r2SCAN predicts that Ca2Au2Sn (space group P4/mbm, no. 127) has an imaginary part of the interband dielectric function at 0.5 eV of 83, an imaginary part of the interband dielectric function at 0.75 eV of 53, an imaginary part of the interband dielectric function at 1 eV of 25, an imaginary part of the interband dielectric function at 1.25 eV of 16, an imaginary part of the interband dielectric function at 1.5 eV of 18 and an imaginary part of the interband dielectric function at 2 eV of 16.
r2SCAN gives Ba2AgAu6Sn (space group C2/m, no. 12) an imaginary part of the interband dielectric function at 0.5 eV of 69, an imaginary part of the interband dielectric function at 0.75 eV of 45, an imaginary part of the interband dielectric function at 1 eV of 35, an imaginary part of the interband dielectric function at 1.25 eV of 30, an imaginary part of the interband dielectric function at 1.5 eV of 26 and an imaginary part of the interband dielectric function at 2 eV of 15.
r2SCAN gives Hf(SO4)2 (hafnium sulphate) (space group Pnma, no. 62) an occupation n_5d per Hf atom of 1.7, a Hf 5d-band center vs. VBM (occupied states) of -5.27 eV, an occupation n_3p per S atom of 1.2, a S 3p-band center vs. VBM (occupied states) of -6.50 eV, an occupation n_2p per O atom of 4.9 and an O 2p-band center vs. VBM (occupied states) of -3.16 eV.
r2SCAN+rVV10 gives Ag2AsSe5 (space group P1, no. 1) a ρλ along the worst axis of 74.7 ×10⁻¹⁶ Ω m².
r2SCAN gives Sc3ZrAl8 (space group P3m1, no. 156) an occupation n_3d per Sc atom of 1.9, a band center ε_3d − EF of occupied Sc states of -1.45 eV, an occupation n_4d per Zr atom of 3.2, a band center ε_4d − EF of occupied Zr states of -1.64 eV, an occupation n_3p per Al atom of 2.4 and a band center ε_3p − EF of occupied Al states of -3.47 eV.
r2SCAN gives CaYAuSe3 (space group P2_1/m, no. 11) a DOS at the Fermi level of 0.009 per eV per atom.
r2SCAN+U+rVV10 gives ScInCrCl6 (space group C2, no. 5) a Weiss temperature θW of 3.5 K.
r2SCAN gives MgZr2Ir5B2 (space group P4/mbm, no. 127) a spectral reflectance R(λ) at 450 nm of 50 %, a spectral reflectance R(λ) at 550 nm of 54 %, a spectral reflectance R(λ) at 633 nm of 52 % and a spectral reflectance R(λ) at 650 nm of 52 %.
r2SCAN predicts that ScInAl (space group P-6m2, no. 187) has a free-carrier plasma energy without interband screening of 4.32 eV, a lowest bare plasma energy over all polarisations of 3.54 eV, a lowest plasmon energy of 13.68 eV, a percentage of solar radiation absorbed by an opaque slab of 43 %, a visible light transmittance of a 10 nm film of 23 % and a width of the energy range where the principal components of Re ε differ in sign of 0.00 eV.
r2SCAN gives V2Rh9Al (space group P4/mmm, no. 123) a DOS at the Fermi level of 0.64 per eV per atom.
r2SCAN gives SrCu(TeO3)2 (space group C2/c, no. 15) a B/G of 2.17, a longitudinal elastic wave velocity (vl) of 3.95 km s⁻¹, a transverse sound velocity of 2.11 km s⁻¹, a mean sound velocity vm of 2.36 km s⁻¹, a Debye characteristic temperature of 276 K and a minimal lattice thermal conductivity (k_min) of 0.70 W/m-K.
r2SCAN gives Ni2Rh2Ir (space group R-3m, no. 166) an unscreened plasma frequency of 6.23 eV, a Fermi velocity vF (rms) of 3.94 ×10⁵ m/s, a λ × ρ0 of 5.65 ×10⁻¹⁶ Ω m², a lowest plasma frequency ωp of 4.79 eV, a maximum plasma frequency of 6.83 eV and a resistivity × MFP along the best axis of 4.65 ×10⁻¹⁶ Ω m².
r2SCAN gives BaYZn2Ge2 (space group P-3m1, no. 164) a lightness in the CIE L*a*b* color space of 73, a CIE a* of 2, a CIELAB b* of 9 and a CIELAB chroma C* of 9.
r2SCAN predicts that Ti2FeNiIr2Al2 (space group P-4m2) has a magnetization M of 0.00 μB per atom.
r2SCAN+rVV10 predicts that H14SiC4N2F6 (space group P-1, no. 2) has a density of states effective mass for electrons of 1.7 m₀, a conduction-band effective DOS at room temperature of 5.3e+19 per cm³, a splitting between the lowest and second-lowest conduction bands of 0.84 eV, an effective mass of holes of 8.1 m₀, a valence band DOS mass of 9.8 m₀ and a NV (300 K) of 7.7e+20 per cm³.
r2SCAN+rVV10 gives C12H9NO3S2 (space group P-1) an energy separation between the two highest valence bands of 0.20 eV.
r2SCAN+rVV10 gives EuPb2P2 (space group R-3m, no. 166) a nearest-neighbour bond length d(Pb–P) of 2.78 Å and a nearest-neighbour bond length d(Eu–P) of 2.97 Å.
r2SCAN gives C14 PrMn2 (space group P63/mmc) an elastic shear modulus of 34.2 GPa, an E-modulus of 83.1 GPa, a Poisson's ratio (μ) of 0.21, a mass density of 6.37 g/cm3, a bulk modulus B of 48.4 GPa and a universal elastic anisotropy index of 0.01.
r2SCAN predicts that La4PtSn8 (space group Pmm2, no. 25) has a DOS at EF with SOC of 0.36 per eV per atom.
r2SCAN+U predicts that Na3CrO4 (space group P2_1, no. 4) has a computed smallest direct gap of 0.68 eV.
r2SCAN gives Hf3Pd4Al (space group P4/mmm, no. 123) a Hf 5d PDOS at EF (states/eV/Hf atom) of 0.90, a Pd 4d PDOS at EF (states/eV/Pd atom) of 0.27 and an Al 3p PDOS at EF (states/eV/Al atom) of 0.41.
r2SCAN predicts that Tm3PbC (space group Pm-3m, no. 221) has a nearest-neighbour bond length d(Tm–C) of 2.40 Å and a nearest-neighbour bond length d(Tm–Pb) of 3.40 Å.
r2SCAN+U predicts that K3VSi2O7 (space group Cmcm, no. 63) has a me* along a of 1.2 m₀.
r2SCAN gives LaCuAl3 (space group I4mm, no. 107) a free-carrier plasma energy without interband screening of 4.32 eV, a lowest bare plasma energy over all polarisations of 3.80 eV, a lowest plasmon energy of 13.43 eV, a Q_LSP (−ε′/ε″) at 633 nm of 0.06, a percentage of solar radiation absorbed by an opaque slab of 40 % and a visible light transmittance of a 10 nm film of 19 %.
r2SCAN gives La3RhAu (space group Cmcm, no. 63) a La 5d PDOS at EF (states/eV/La atom) of 0.97, a La 4f PDOS at EF (states/eV/La atom) of 0.11, a Rh 4d PDOS at EF (states/eV/Rh atom) of 0.16 and an Au 5d PDOS at EF (states/eV/Au atom) of 0.058.
r2SCAN gives Yb2Au3In5 (space group Cmc21) a mean atomic volume of 22.9 Å^3/atom. As measured, it has a volume of 22.70 Å³/atom (293 K, diffraction).
r2SCAN gives Yb2Zn(SO4)2(TeO3)2 (space group P-1, no. 2) an elastic constant C24 of -7.0 GPa, an elastic constant C25 of 1.9 GPa, an elastic constant C26 of 20.7 GPa, an elastic constant C34 of -14.4 GPa, an elastic constant C35 of -2.8 GPa and an elastic constant C36 of 0.9 GPa.
r2SCAN predicts that Pd7Cu2 (space group P-31m, no. 162) has a Pd 4d PDOS at EF (states/eV/Pd atom) of 1.40 and a Cu 3d PDOS at EF (states/eV/Cu atom) of 0.40.
r2SCAN+rVV10 gives CsSnI2Cl (space group Cm) an energy separation between the two highest valence bands of 2.18 eV.
r2SCAN gives Co2Ni8Zn (space group C2/m, no. 12) an elastic constant C46 of -8.7 GPa.
r2SCAN gives ZrTe3O8 (space group Ia-3) a conduction-band effective mass of 1.00 m₀.
r2SCAN gives Zr6InAl (space group P4/mmm, no. 123) a ΔEf of -0.30 eV per atom.